First-principles data

Crystal, Symmetry, Case, Functional, Remark, Result, expt.
tetragonal MgTl2SnS4, I-42m, "Bi at the Sn position (Bi_Sn), 1/4 substitution", DFT (r2SCAN), -, ΔE_sub 1.8 eV, -
(010) monoclinic CuHgO2 surface, C2/m, thickness t = 7.5 Å, hybrid DFT (HSE06), doubtful, calculated bandgap 0.4 eV, -
VPt3Se8, P2/m, -, r2SCAN+rVV10, -, density of states within about 0.4 eV of the Fermi energy 0.305 states/eV per atom; degree of spin polarisation around E_F 37.82 %; maximum local spin moment 1.740 μ_B, -
hexagonal K3Bi, P63/mmc, "S at the Bi position (S_Bi), 1/6 substitution", DFT (LDA), doubtful, net spin magnetization integrated over the cell 0.002 μ_B; maximum local spin moment 0.000 μ_B, -
Sc2C3N6, R-3c, "Ga substituting for C, 1 in 12", DFT (r2SCAN), -, calculated widest gap in the density of states around E_F 3.234 eV; calculated gap between the highest occupied and lowest unoccupied levels 0.237 eV, -
Ba2PdGe, R3m, -, DFT (r2SCAN), -, density of states within about 0.2 eV of the Fermi energy 0.525 states/eV per atom; average v_F 3.432 10⁵ m/s, -
orthorhombic In2AsSb, Pmc21, "neutral Sb vacancy defect (Vac_Sb), periodic cell with 32 atoms", hybrid DFT (HSE06), "doubtful: the moment doesn't fit the electron count, so bands are partly filled on this k-mesh", calculated widest gap in the density of states around E_F 0.434 eV; calculated gap between the highest occupied and lowest unoccupied levels 0.000 eV; net spin magnetization integrated over the cell 0.750 μ_B; maximum local spin moment 0.136 μ_B, "InAs0.50Sb0.50 (alloy, zinc blende, F-43m): band gap 0.11 eV (film, 5 K, magneto-infrared transmission)"
Sr2Ag2Ge, C2/c, -, HSEsol, -, density of states within about 0.2 eV of the Fermi energy 0.137 states/eV per atom, -